Calculated properties

amorphous Fe73P14B8Si5 | r2SCAN (remark: a learned potential made the glass) | Young's modulus: 151.657 GPa
Rb3CaHg2F9 (space group P-3m1) | r2SCAN | quadrupole coupling size (Hg): 3.25 MHz | highest NQR line (Hg): 1.62 MHz
amorphous Sb34Se37S29 | r2SCAN+rVV10 | mean coordination: 2.400 | formation energy: -0.157 eV/atom
Cu3IrLa4 (space group Pmm2), Mössbauer hyperfine parameters of 193Ir | r2SCAN | quadrupole splitting (Ir): -3.34 mm/s | field gradient Vzz (Ir): -21.7 ×10²¹ V/m² | field gradient's asymmetry (Ir): 0.08
CdSiAsP (space group Cc) | HSE06 with spin–orbit coupling | undoped Seebeck coefficient (best conducting, 900 K): -193 μV/K
Au2CaGeSe4 (space group I222) | r2SCAN+rVV10 | field gradient Vzz (Au): -42.7 ×10²¹ V/m² | field gradient's asymmetry (Au): 0.04
IrFeBiO6 (space group P-31c), Mössbauer hyperfine parameters of 193Ir | r2SCAN | quadrupole splitting (Ir): 2.34 mm/s | field gradient Vzz (Ir): 15.2 ×10²¹ V/m² | field gradient's asymmetry (Ir): 0.00
orthorhombic BaAu2P4 (001) on tetragonal ZrO2 (100) | r2SCAN+rVV10 with HSE06 band edges | valence offset (film less substrate): 3.60 eV | conduction offset (film less substrate): -1.34 eV
rubidium iron molybdate (space group P-3m1) | LDA | lattice constant a: 5.492 Å | lattice constant c: 7.082 Å; vs experiment: a = 5.69, c = 7.48 Å
CoS2O8 (space group C2/m), at 300 K | r2SCAN+U+rVV10 | lattice thermal conductivity (a): 1.5 W/(m K) | lattice thermal conductivity (c): 17 W/(m K)
SnAg2BaS4 (space group I222) | GW (G0W0@r2SCAN) | calculated least direct gap: 2.43 eV | calculated band gap with spin-orbit coupling: 1.73 eV | calculated least direct gap with spin-orbit coupling: 2.43 eV; vs experiment: band gap 1.88 eV (orthorhombic, single crystal)
Ag2SnF7 (space group C2/c) | r2SCAN shifted to the HSE06 gap | direct absorption at 589 nm: 8.5 per μm